Task: estimate the optB86b-vdW result for PbBi2O4 [P2].
Answer: volume 18.2 Å³ per atom

Task: estimate the RPBE result for a (110)-oriented SnHgAgRh surface [F-43m] (remark: relaxed again to a volume 8% larger than its try's).
Answer: adsorption energy of H by RPBE -0.03 eV

Task: estimate the r2SCAN result for Fe3Co8Si5 [Pm-3m].
Answer: density 7.46 g/cm³, energy above competing phases 28 meV/atom, cohesive energy 5.09 eV/atom and states at Fermi level 0.14 per eV per atom

Task: estimate the r2SCAN result for Ti8In2N9 [R-3m].
Answer: magnetic moment 0.00 μB per atom

Task: estimate the r2SCAN result for In4Sc6Y2Ba2O3 [I4/mmm].
Answer: formation energy -1.45 eV per atom

Task: estimate the r2SCAN result for Co3Lu2O7 [Pnnm] (remark: the magnetic order is undecided).
Answer: magnetic moment 0.00 μB per atom

Task: estimate the DD-r2SCANH with spin-orbit coupling result for tetragonal BiOI [P4/nmm].
Answer: excess of the least direct gap over the band gap by DD-r2SCANH 0.07 eV

Task: estimate the PBEsol result for m-lanthanum orthoniobate.
Answer: volume 13.6 Å³ per atom
Experiment gives it a volume of 13.95 Å³/atom (diffraction).

Q: What does r2SCAN+rVV10 give for copper indium ditelluride (CuInTe2) [Pmc21]?
A: The bulk modulus is 52 GPa.
In experiments on CuInTe2 (I-42d), the bulk modulus is 45.4 GPa.

Task: estimate the r2SCAN+D4 result for PtGeSe4 [P2/m].
Answer: density 7.20 g/cm³ and energy above competing phases 8 meV/atom

Task: estimate the r2SCAN result for a (110)-oriented CsCl-type PdLi surface.
Answer: work function 3.89 eV

Q: What does a fit to the RPA's screening (on r2SCAN's bands) give for barium divanadate (Ba2V2O7) [P-1]?
A: The inverse range of the screening is 1.34 Å⁻¹.

Task: estimate the r2SCAN result for Ti11Sc5BiPbO32 [Cm].
Answer: volume 12.6 Å³ per atom

Q: What does HSE06 give for Mg2Ge [Pnma]?
A: The theoretical band gap is 0.00 eV.
In the lab, Mg2Ge (Fm-3m) shows a band gap of 0.54 eV (polycrystal).

Task: estimate the r2SCAN+U+rVV10 result for the (130) surface plane of copper(II) metasilicate (CuSiO3) [P4/m].
Answer: surface energy 0.23 J/m²

Q: What does r2SCAN give for LiSiSe2 [P-1]?
A: The density is 3.20 g/cm³, the energy above competing phases is 38 meV/atom and the cohesive energy is 3.66 eV/atom.